First-principles data

Task: estimate the BEEF-vdW result for the Zr<sub>3</sub>IrGa<sub>5</sub>(10-10) surface (P-62m) (film thickness 23.0 Å) (remark: doubtful: it includes the strain energy of another functional's geometry).
Answer: E<sub>surf</sub> 1.42 J/m²

Q: What does r²SCAN+D3(BJ) give for Ta<sub>3</sub>S<sub>2</sub> (I4/mmm)?
A: The cell parameter a is 3.303 Å, the length of lattice vector c is 15.55 Å, the volumetric mass density is 11.88 g cm⁻³, the ⟨d<sub>NN</sub>⟩ is 2.576 Å and the average distance from S to its 5 nearest neighbors is 2.576 Å.

Q: What does PBEsol give for K<sub>2</sub>AlGaSe<sub>4</sub> (C2)?
A: The average distance from Ga to its 4 nearest neighbors is 2.432 Å and the average distance from Al to its 4 nearest neighbors is 2.410 Å.

Q: What does HSE06+D3 give for AlBiSe (P2<sub>1</sub>/m)?
A: The average spacing between neighboring layers is 6.122 Å.

Q: What does MACE-MPA-0+D3(BJ) (machine-learned potential) give for the Rb<sub>3</sub>AuSn<sub>4</sub>(100) surface (Pmmn) (film thickness 14.1 Å)?
A: The E<sub>surf</sub> is 0.33 J/m².

Q: What does AM05 give for As incorporated on the P sublattice (next to 6 Cr and 3 Nb) in NbCrP (P31m) (1 of 9 replaced)?
A: The average DOS within approximately ±0.4 eV of the Fermi level is 0.721 states/eV per atom, the net spin magnetic moment per cell is 0.001 Bohr magnetons and the largest local spin magnetic moment μ<sub>spin</sub> is 0.001 Bohr magnetons.

Task: estimate the PBEsol result for a film, in (001) orientation, of Pd<sub>2</sub>Au<sub>4</sub>In<sub>3</sub> (thickness t ≈ 8 Å (ordered-cell indices), Sn substitution at the outermost In sites).
Answer: average DOS within approximately ±0.2 eV of the Fermi level 0.354 states/eV per atom

Q: What does r2SCAN give for the CaNiSi<sub>2</sub>(11-20) surface (P6<sub>3</sub>/mmc) (film thickness 5.8 Å)?
A: The workfunction is 3.84 eV.

Task: estimate the r²SCAN+rVV10 result for P incorporated on the Ge sublattice in cristobalite-type germanium dioxide (P4<sub>1</sub>2<sub>1</sub>2) (1 of 8 replaced).
Answer: substitution energy E<sub>sub</sub> 0.20 eV

Task: estimate the PET-OMat-S (machine-learned potential) result for the Hf<sub>5</sub>Fe<sub>4</sub>Cu(101) surface (P4/mmm) (film thickness 9.1 Å).
Answer: E<sub>surf</sub> 2.34 J/m²

Task: estimate the PET-OMAD-S (machine-learned potential) result for Ca<sub>6</sub>Cu<sub>6</sub>AsP<sub>3</sub>Sb<sub>2</sub> (P-6).
Answer: formation energy -0.74 eV per atom

Q: What does PBEsol give for a neutral Ni interstitial in La2Ni4AgP3 (P-4m2) (30-atom cell)?
A: The average DOS within approximately ±0.4 eV of the Fermi level is 0.535 states/eV per atom.

Q: What does MS0 give for Sb incorporated on the Sn sublattice (7-fold site) in Co<sub>3</sub>Sn<sub>7</sub> (Im-3m) (1 of 28 replaced) (remark: doubtful: it includes the strain energy of another functional's geometry)?
A: The substitution energy E<sub>sub</sub> is 0.26 eV.

Q: What does PBEsol give for CuInTe2 (Pmn21)?
A: The atomic volume is 29.7 Å³/atom.
As measured, CuInTe2 (I-42d) has a volume of 29.33 Å³/atom (diffraction).

Task: estimate the HSE06 result for a neutral C interstitial in tI32-BaGe<sub>3</sub> (32-atom simulation cell, with respect to the elemental phases) (remark: doubtful: it includes the strain energy of another functional's geometry).
Answer: ΔE<sub>f</sub> 2.63 eV

Task: estimate the PBEsol result for the Ba<sub>2</sub>SnBi<sub>2</sub>(100) surface (P4/mbm) (film thickness 16.8 Å) (remark: doubtful: the reference from which the result counts may be unsound).
Answer: E<sub>surf</sub> 0.41 J/m²